Simulation summary

r²SCAN run on alpha-iron disilicide, (001) slab, 15.3-Å-thick slab finished: WF = 5.59 eV [measured: FeSi2 (Cmce): work function = 4.7 eV (film, ultraviolet photoelectron spectroscopy)]
SevenNet-l3i5 (machine-learned potential) run on Zr2Zn3In3 in Pmmm, Mo incorporated on the Zr sublattice (MoZr), 1 out of 8 finished: ΔE_sub = 1.75 eV
GGA-PBEsol run on Ca3ZnAl3Ge2 in P-62m, neutral Ca vacancy defect (VCa), 27-atom supercell, referenced to the pure elements finished: E_form = 2.56 eV
r²SCAN+D3(BJ)-ATM run on Cs2TeI4 in I4/mmm finished: electron effective mass m* = 0.55 m_e
r²SCAN run on bismuth triselenide in R-3c, (0001) slab, 13.0-Å-thick slab finished: E_vac − E_VBM = 4.92 eV
r²SCAN+SOC run on ordered Zr0.75Ti0.25Rh in P4/mmm (remark: doubtful: it includes the strain energy of another functional's geometry) finished: formation energy per atom = -0.79 eV atom⁻¹
r²SCAN run on Ag15In4Bi in P4/mmm, neutral In vacancy (site 2 of 2), 40-atom cell, from the pure elements finished: E_form = 0.84 eV
GGA-PBEsol run on PbCdSn2Se4 in C2/m finished: lattice constant a = 13.77 Å, b-axis length = 4.200 Å, cell length c = 7.298 Å, mass density = 6.978 g/cm³, average nearest-neighbour interatomic distance = 2.896 Å, conventional unit cell angle β = 100.1 degrees
SevenNet-l3i5 (machine-learned potential) run on Ga7AlAsSb7 in R3m, neutral Al-on-Ga antisite (site 2 of 7), 48-atom cell, from the pure elements finished: E_form = -0.08 eV
GGA-PBEsol run on Sr2CaPt4Ga3 in P-4m2, neutral Sr vacancy defect (VSr), 30-atom supercell, referenced to the pure elements finished: E_form = 2.87 eV
PET-OMat-S (machine-learned potential) run on A15 Mo3Ir, Zn incorporated on the Ir sublattice (ZnIr), 1 out of 8 finished: ΔE_sub = 0.61 eV
PET-OMat-S (machine-learned potential) run on TiCu5Ag3 in Imm2 finished: Debye temperature from elastic wave velocities = 239.2 K
DD-r²SCANH run on MgGeAs2 in I-42d finished: theoretical max. energy gap near EF = 1.623 eV, theoretical HOMO-LUMO energy gap ΔEHL = 1.623 eV
HSE run on SrNiCuSi in P-6m2, (11-20) slab, 10.1-Å-thick slab finished: theoretical band gap Eg = 0.00 eV
HSEsol run on ordered TiTa0.5Nb0.5N2 in I4/mmm, (100) slab, 6.5-Å-thick slab (remark: doubtful: it includes the strain energy of another functional's geometry) finished: surface energy σ = 1.61 J/m^2
DFT-LDA run on In3Bi3Se3S5 in P1 (remark: doubtful: it includes the strain energy of another functional's geometry) finished: excess enthalpy over a mechanical mixture of R-3m In3Bi3Se8 and R-3m In3Bi3S8 = 3.282 meV per atom
r²SCAN run on ScPt6Zn in P4/mmm, Ag incorporated on the Zn sublattice (AgZn), 1 out of 4 finished: near-Fermi-level density of states (DOS, window half-width ≈ 0.4 eV) = 0.716 states/eV per atom
AM05 run on Ti3Rh3Pt3CuPd2 in P-1 (remark: doubtful: it includes the strain energy of another functional's geometry) finished: formation energy per atom = -0.71 eV atom⁻¹
GGA-PBEsol run on Cr2CoIrC in C2/m finished: formation energy per atom = -0.08 eV atom⁻¹
rev-vdW-DF2 run on BiSbTe3 in R3m finished: theoretical HOMO-LUMO energy gap ΔEHL = 0.106 eV
SCAN+rVV10 run on Mg3Y3PdAuCu in P3, neutral Y vacancy defect (VY), 27-atom supercell, referenced to the pure elements (remark: doubtful: it includes the strain energy of another functional's geometry) finished: E_form = 3.16 eV
HSE run on YbAu2Si2, slab model of the (100) surface, thickness: approx. 11 Å finished: theoretical band gap Eg = 0.00 eV
r²SCAN run on Sr3Si5 in P31m, Sn incorporated on the Si sublattice (SnSi) (8-fold site), 1 out of 15 finished: near-Fermi-level density of states (DOS, window half-width ≈ 0.4 eV) = 0.291 states/eV per atom
HSE run on ZrNiGe in P63mc, (11-20) surface, 4.1 Å film (remark: doubtful: it includes the strain energy of another functional's geometry) finished: surface energy σ = 2.02 J/m^2